1. 2H-WSSe: PBE+D3(BJ) a-axis lattice constant 3.215 Å, length of lattice vector c 12.44 Å, density 8.796 g/cm³, mean nearest-neighbor separation 2.451 Å, shortest S–X distance (X in the first shell) 2.412 Å, longest S bond length in the first coordination shell 2.412 Å
2. orthorhombic HfCo5NiGe6 [Cmm2]: GGA-PBEsol a-axis lattice constant 5.004 Å, length of lattice vector b 8.606 Å, length of lattice vector c 7.704 Å, density 9.687 g/cm³, mean nearest-neighbor separation 2.425 Å, shortest Ge–X distance (X in the first shell) 2.388 Å
3. orthorhombic BaPbZr2O6 [Pmm2]: DFT-LDA a-axis lattice constant 4.129 Å, length of lattice vector b 8.250 Å, length of lattice vector c 4.164 Å, density 7.291 g/cm³, mean nearest-neighbor separation 2.163 Å, shortest O–X distance (X in the first shell) 2.001 Å
4. alpha-Ga4GeO8: r2SCAN meta-GGA a-axis lattice constant 12.25 Å, length of lattice vector b 3.012 Å, length of lattice vector c 9.420 Å, density 5.603 g/cm³, mean nearest-neighbor separation 1.855 Å, angle between the a and c axes of the conventional cell 125.1 deg; vs measured: a = 12.169, b = 3.005, c = 9.414 Å (diffraction, on the paper's own axes)